First-principles data

[HSE06] BaLaRu2Ge2 (P4mm): lowest zone-center optical phonon frequency (negative if imaginary) = 77.32 1/cm
[mBEEF] Rb5KO2Te (P4/mmm, tetragonal): average volume per atom = 39.5 Å^3/atom
[vdW-DF2] CsCl-type TiRu, shear strain of +2.25% between the [001] and [110] directions (remark: without LO-TO splitting): highest optical phonon frequency at Γ = 205 1/cm
[r2SCAN] GaAl5P5As (Cm, monoclinic), (001) plane strained biaxially by -2%: elastic strain energy = 9.996 meV atom⁻¹, mean in-plane stress σ∥ (positive = tensile) = -3.896 GPa
[r²SCAN+SOC] Pb3SnS4 (C2/m, monoclinic), (001) plane strained biaxially by +0.75%: theoretical bandgap energy = 0.00 eV
[PBEsol] Ag2VPO6 (C2/m), -1% biaxial strain in the (010) plane: average volume per atom = 12.0 Å^3/atom [expt.: unstrained Ag2VPO6 (C2/m): volume = 12.33 Å³/atom (diffraction)]
[HSE06] TaNbTi (Imma, orthorhombic): DOS within ~0.2 eV of EF = 0.970 states/eV per atom, VRH shear modulus G = 38.84 GPa, modulus of elasticity (Hill average) = 108.1 GPa, Poisson's ratio νH in the Hill approximation = 0.392, vL (polycrystal) = 4.660 km s⁻¹, aggregate shear-wave velocity VS = 1.963 km s⁻¹
[HSE06] strontium monosilicide (SrSi) (Pnma, orthorhombic) (remark: doubtful: it includes the strain energy of another functional's geometry): enthalpy of formation = -0.48 eV/atom [expt.: SrSi (Cmcm): formation enthalpy = -103.4 kJ/mol, or -0.5358 eV/atom (powder, 298 K, Knudsen effusion mass spectrometry and weight loss)]
[optPBE-vdW] SnSi7 (R3, rhombohedral), (0001) plane strained biaxially by +4.5%: elastic strain energy = 32.70 meV atom⁻¹, mean in-plane stress σ∥ (positive = tensile) = 4.959 GPa
[SevenNet-0 (machine-learned potential)] Pt6Zn2N (P4/mmm, tetragonal) (remark: doubtful: it relaxed to a cell whose proportions differ from the given one's by over 8%): enthalpy of formation = -0.03 eV/atom
[PBEsol] Mg2AuInSe4 (Cm, monoclinic): average volume per atom = 26.4 Å^3/atom
[r²SCAN+D4] K2AuCuS2 (C2/m, monoclinic) (remark: doubtful: it includes the strain energy of another functional's geometry): enthalpy of formation = -0.86 eV/atom
[WC] Nb2V3Ni (R-3m, rhombohedral): DOS within ~0.2 eV of EF = 1.226 states/eV per atom
[GLLB-SC] MgCd3SeTe3 (Amm2): directionally averaged hole effective mass (harmonic mean) = 0.303 m_e
[PET-OMAD-S (machine-learned potential)] Zr2MoAu (P4/mmm, tetragonal): K0 = 140 GPa
[PET-OMat-S+D3(BJ) (machine-learned potential)] HfTiZr2S2Se6 (P1): VRH shear modulus G = 27.89 GPa, modulus of elasticity (Hill average) = 67.85 GPa, maximum phonon frequency at Γ (simulation cell) = 313.1 1/cm, Poisson's ratio νH in the Hill approximation = 0.216
[optB88-vdW] Hf4AlSnC2 (P-6m2, hexagonal) (remark: doubtful: it includes the strain energy of another functional's geometry): enthalpy of formation = -0.82 eV/atom
[PET-OMAD-S (machine-learned potential)] Y6AlGaSe4 (C2/m, monoclinic), +1.5% (001) biaxial strain, out-of-plane dimension fixed: lowest zone-center optical phonon frequency (negative if imaginary) = 61.25 1/cm
[r2SCAN] ScCd3AlO6 (R3m, rhombohedral), at 16 GPa (remark: without LO-TO splitting): highest optical phonon frequency at Γ = 789 1/cm
[HSE06] Zr2HfC2N (P-3m1, trigonal), at the lattice parameters of Zr2NbC2N: DOS within ~0.2 eV of EF = 0.135 states/eV per atom
[SevenNet-l3i5 (machine-learned potential)] Sc2SbBi (P63/mmc), +1.5% biaxial strain in the (0001) plane: lowest zone-center optical phonon frequency (negative if imaginary) = 47.14 1/cm
[r2SCAN] CaSbO2Cl (P21/m), -2% biaxial strain in the (001) plane: static dielectric constant κ = 11.0
[rVV10] GeSc2Te4 (R3m, rhombohedral) (remark: without LO-TO splitting): highest optical phonon frequency at Γ = 234 1/cm
[PBEsol] silicon dioxide (SiO2) (I-4, tetragonal): static dielectric constant κ = 3.7 [expt.: SiO2 (amorphous, fused quartz): static permittivity = 3.78 (at 1 kHz)]